Calculated properties

- trigonal HgAs [P-3m1]: optB86b-vdW density 8.31 g/cm³
- Ti<sub>5</sub>Al<sub>2</sub>C<sub>3</sub> MAX phase, neutral point defect V<sub>Al</sub>: r2SCAN change of the net moment by a vacancy 0.07 μB
- orthorhombic MgHg<sub>2</sub>Se<sub>2</sub>S [Cmc2<sub>1</sub>], point defect K<sub>i</sub>: r²SCAN+rVV10 (remark: may include the filling of a band, with the framework broken) binding energy of one added K atom 0.38 eV
- tetragonal BaPdSn<sub>3</sub>(101) surface [I4mm]: r2SCAN surface energy 0.72 J/m2
- orthorhombic Ta<sub>4</sub>SiTe<sub>4</sub> [Pbam]: r²SCAN+rVV10 shear modulus 20 GPa, Young's modulus 50 GPa
- Bi3AsSe3 [P21/m]: r2SCAN formation energy -0.27 eV/atom
- trigonal TaNbN [P3m1]: r2SCAN net magnetic moment 0.00 μB/atom
- orthorhombic ZrSnTe<sub>3</sub> [Pnma]: r²SCAN+rVV10 volume 33.0 Å³/atom
- Mg6Cu16Si7-type Hf<sub>6</sub>Ni<sub>16</sub>Ge<sub>7</sub>: r2SCAN volume 13.1 Å³/atom
- Cr3Si-type V<sub>3</sub>Ge: PBEsol net magnetic moment 0.00 μB/atom
- monoclinic Ho<sub>2</sub>HgO<sub>4</sub>(001) surface [C2/m]: r2SCAN (remark: 4f levels left out) ionization energy 6.40 eV
- tetragonal dicobalt boride [I4/mcm]: r2SCAN volume 8.6 Å³/atom; vs lab value: volume = 8.85 Å³/atom (diffraction)
- tetragonal double perovskite Sr2CdWO6: r2SCAN net magnetic moment 0.00 μB/atom
- rhombohedral Tl3ErSe3 [R-3], neutral Se-site vacancy (V_Se), Se-rich: r2SCAN formation energy 3.21 eV
- Pt7Ge [Fm-3m], (331) surface: r2SCAN surface energy 1.57 J/m2
- orthorhombic RbAs [P2<sub>1</sub>2<sub>1</sub>2<sub>1</sub>]: HSE06 calculated least direct gap 1.29 eV
- tetragonal K<sub>2</sub>MgSnS<sub>4</sub>(101) surface [I-4]: r2SCAN (remark: perhaps lowered by a distortion) surface energy 0.40 J/m2
- NiAs-type ScTe [P63/mmc]: r²SCAN+rVV10 share of the equilibrium shape on {0001} 0.8 %
- YRhO3 [Pnma]: HSE06 calculated least direct gap 2.68 eV, density 7.06 g/cm³, energy above competing phases -53 meV/atom
- Ti2VIn [P4/mmm]: r²SCAN+rVV10 elongation of the equilibrium shape 1, flatness of the equilibrium shape 1.05, share of the equilibrium shape on its main form of face 20.6 %, mean surface energy of the equilibrium shape 2.04 J/m², formation energy of a 5 nm particle 0.077 eV per atom, sphericity of the equilibrium shape 0.96
- C6O3N6 [P63/m]: r²SCAN+rVV10 formation energy 0.07 eV/atom
- cubic BaPbO3 [Pm-3m], (210) surface: r²SCAN+rVV10 surface energy 1.19 J/m2
- α-tin selenide: r2SCAN electronic permittivity by r2SCAN 15.03; vs lab value: electronic permittivity = 18 (single crystal, along b, 295 K, far-infrared reflectance)
- orthorhombic BaNi<sub>2</sub>Si [Pmmn]: r2SCAN formation energy -0.47 eV/atom
- RaMn2As2 [I4/mmm], (001) surface, no spin: r2SCAN ionization energy 1.32 eV
- orthorhombic Ti<sub>4</sub>Mo<sub>2</sub>Si<sub>5</sub>(141) surface [Ibam]: r2SCAN surface energy 2.32 J/m2
- monoclinic Mg<sub>2</sub>Cd<sub>2</sub>TeSe<sub>3</sub> [C2]: r2SCAN shear modulus 16 GPa, Young's modulus 42 GPa
- triclinic Ag<sub>24</sub>CrSb<sub>7</sub>O<sub>32</sub> [P1]: r2SCAN (remark: the magnetic order is undecided) net magnetic moment 0.02 μB/atom
- orthorhombic Cu<sub>5</sub>Ge<sub>2</sub>(151) surface [Cmcm]: r2SCAN work function 4.76 eV
- C6H4SBr2 [P21/c]: the study of doping limits (r²SCAN+rVV10, against HSE06's band edges) p-type doping limit above the valence-band top -0.20 eV, n-type doping limit below the conduction-band bottom 2.40 eV
- orthorhombic La<sub>2</sub>Ti<sub>3</sub>O<sub>9</sub> [Pmmm]: r2SCAN density 5.35 g/cm³, energy above competing phases 25 meV/atom, cohesive energy 6.94 eV/atom
- orthorhombic vanadium pentoxide [Pnma]: r2SCAN electronic permittivity by r2SCAN 4.87; vs lab value: V2O5 (Pmmn): electronic permittivity = 4